Computed values

Q: What does optPBE-vdW give for ordered Cd0.625Mg0.375Se0.75Te0.25 (R3m) (remark: doubtful: it includes the strain energy of another functional's geometry)?
A: The formation enthalpy is -0.80 eV/atom.

Task: estimate the SevenNet-l3i5 (machine-learned potential) result for stannic selenide (Fd-3m).
Answer: average volume per atom 28.5 Å3/atom
In experiments on SnSe2 (P-3m1), the volume is 25.74 Å³/atom (diffraction).

Task: estimate the GGA-PBEsol result for UNi4Sn (F-43m).
Answer: average volume per atom 14.0 Å3/atom

Task: estimate the MACE-MPA-0 (machine-learned potential) result for Ce2FeNiN (P4/mmm).
Answer: average volume per atom 17.6 Å3/atom

Task: estimate the GGA-PBEsol result for platinum monosilicide (Pmmn).
Answer: average volume per atom 14.5 Å3/atom
In experiments on PtSi (Pnma), the volume is 14.95 Å³/atom (diffraction).

Q: What does GGA-PBEsol give for alpha-caesium lead chloride (-3% biaxial strain in the (001) plane, other dimensions held)?
A: The E_strained − E_unstrained is 16.53 meV per atom and the half-trace of the in-plane stress tensor (compression negative) is -2.496 GPa.

Q: What does GGA-PBEsol give for Nb3W4Mo (I4/mmm)?
A: The average volume per atom is 16.2 Å3/atom.

Q: What does GGA-PBEsol give for marcasite iron ditelluride?
A: The average volume per atom is 20.3 Å3/atom.
In the lab, FeTe2 (Pnnm) shows a volume of 21.44 Å³/atom (diffraction).

Q: What does r²SCAN give for Y4SeTe5 (C2/m) (+2.4% biaxial strain in the (010) plane)?
A: The average volume per atom is 35.4 Å3/atom.

Task: estimate the r²SCAN result for Hf3AlAs (Cmcm).
Answer: computed electronic band gap 0.00 eV

Task: estimate the r²SCAN+D3(BJ) result for Zr2Sn3S2Se8 (P3m1).
Answer: formation enthalpy -0.93 eV/atom

Task: estimate the r²SCAN result for Mn5Ni (Amm2).
Answer: ρ 8.891 g/cm³, mean distance to the closest neighbouring atom 2.414 Å, unit cell dimension a 3.937 Å, unit cell dimension b 2.449 Å, unit-cell edge length c 12.91 Å and average distance from the Ni site to its 12 nearest neighbors 2.452 Å